DFT results

formula & symmetry & theory & shear modulus G [GPa] & Young's modulus E [GPa] & Poisson ratio & calculated density [g/cc] & K [GPa] & universal anisotropy index A^U & experimental value \\
\hline
Cu3Au2Zn2 & C2/m & r2SCAN & 32.4 & 90.2 & 0.39 & 12.2 & 138 & 1.5 & - \\
CoPd2 & Immm & r2SCAN & 59.6 & 160 & 0.35 & 10.8 & 174 & 2.1 & - \\
kesterite-type copper zinc germanium sulfide & - & r2SCAN & 37.6 & 98.0 & 0.30 & 4.41 & 83.0 & 0.82 & Cu2ZnGeS4 (orthorhombic, Pmn21): density = 4.37 g/cm³ \\
Ta4Nb2C5 & C2/m & r2SCAN & 179 & 440 & 0.23 & 12.2 & 272 & 0.16 & - \\
Ba2Mg3Pt2 & C2/m & r2SCAN & 21.1 & 54.4 & 0.29 & 6.58 & 41.9 & 0.33 & - \\
AgCoS2 & P63/mmc & r2SCAN & 33.5 & 90.4 & 0.35 & 5.59 & 97.2 & 5.8 & - \\
Mg3PtO2(BO3)2 & C2/m & r2SCAN & 77.0 & 198 & 0.29 & 5.07 & 152 & 0.91 & - \\
lithium borohydride & Ama2 & r2SCAN & 9.5 & 24.3 & 0.28 & 0.72 & 17.9 & 3.7 & LiBH4 (Pnma): density = 660 kg/m³ (298 K), bulk modulus = 14.5 GPa \\
KLi2(OH)3 & P21/m & r2SCAN+rVV10 & 21.4 & 54.3 & 0.27 & 2.09 & 38.9 & 0.50 & - \\
Mg4GeS6 & Cc & r2SCAN & 20.2 & 51.7 & 0.28 & 2.47 & 38.6 & 0.30 & - \\
CuIrS4 & P21/c & r2SCAN & 67.2 & 170 & 0.27 & 6.75 & 121 & 0.33 & - \\
LaYbSe3 & Cmcm & r2SCAN+rVV10 & 27.0 & 71.0 & 0.31 & 6.81 & 62.7 & 0.64 & - \\
MgZnV4O10 & Amm2 & r2SCAN+U & 38.9 & 105 & 0.35 & 3.71 & 111 & 1.9 & - \\
Pd8Ge2Te & C2/m & r2SCAN & 36.7 & 101 & 0.38 & 10.6 & 136 & 1.2 & - \\
NbRh3Al2 & P4/mmm & r2SCAN & 120 & 306 & 0.27 & 9.00 & 225 & 0.10 & - \\
defect chalcopyrite cadmium indium telluride & - & r2SCAN+rVV10 & 14.8 & 37.9 & 0.28 & 5.73 & 28.5 & 1.0 & density = 5.88 g/cm³ (tetragonal) \\
MnNi6Ga5 & Cmmm & r2SCAN & 49.2 & 135 & 0.37 & 8.73 & 171 & 6.4 & - \\
A-lanthanum oxide & - & r2SCAN & 42.9 & 115 & 0.34 & 6.58 & 116 & 2.6 & density = 6.51 g/cm³ (hexagonal, X-ray), bulk modulus = 102 GPa (powder, high-pressure X-ray diffraction) \\
Sr4PdCu3 & Pmm2 & r2SCAN & 17.5 & 44.3 & 0.26 & 4.79 & 30.6 & 0.48 & - \\
Ti3AuC2 & P63/mmc & r2SCAN & 93.3 & 240 & 0.29 & 7.98 & 189 & 0.59 & - \\
Mo2Ru3Ga & P4/mmm & r2SCAN & 107 & 284 & 0.33 & 11 & 272 & 1.0 & - \\
orthorhombic tungsten phosphide & - & r2SCAN & 129 & 326 & 0.26 & 12.3 & 223 & 0.41 & density = 12.06 g/cm³ (MnP type, direct density measurement) \\
LiFe2F6 & P42nm & r2SCAN+U & 34.9 & 91.4 & 0.31 & 3.82 & 79.5 & 1.1 & - \\
Zr3Bi2Sb & Cmcm & r2SCAN+rVV10 & 59.4 & 148 & 0.25 & 9.20 & 96.4 & 0.60 & - \\
Mg4In3Ga2 & C2/m & r2SCAN & 18.2 & 48.8 & 0.34 & 4.90 & 49.0 & 1.6 & - \\
Co2Ni8Pd & C2/m & r2SCAN & 97.8 & 255 & 0.30 & 9.54 & 216 & 1.0 & - \\
Ca3Zn4In2 & C2/m & r2SCAN & 30.4 & 74.8 & 0.23 & 4.91 & 42.7 & 0.92 & - \\
Fr3Fe2Cl8 & C2/m & r2SCAN+U+rVV10 & 6.5 & 17.2 & 0.33 & 4.09 & 16.5 & 0.88 & - \\
Ta2AuC & R-3m & r2SCAN & 97.8 & 257 & 0.31 & 16.1 & 229 & 0.62 & - \\
BaRuIrGe2 & I-4m2 & r2SCAN & 53.1 & 129 & 0.21 & 9.09 & 66.0 & 1.0 & - \\
lithium peroxide & P-62m & r2SCAN & 47.5 & 120 & 0.26 & 2.37 & 82.1 & 3.0 & Li2O2 (P63/mmc): density = 2.31 g/cm³, bulk modulus = 94.77 GPa (powder, synchrotron XRD in a diamond anvil cell to 57 GPa) \\
ScZr4In & Cmmm & r2SCAN & 31.8 & 84.6 & 0.33 & 6.31 & 83.1 & 3.8 & - \\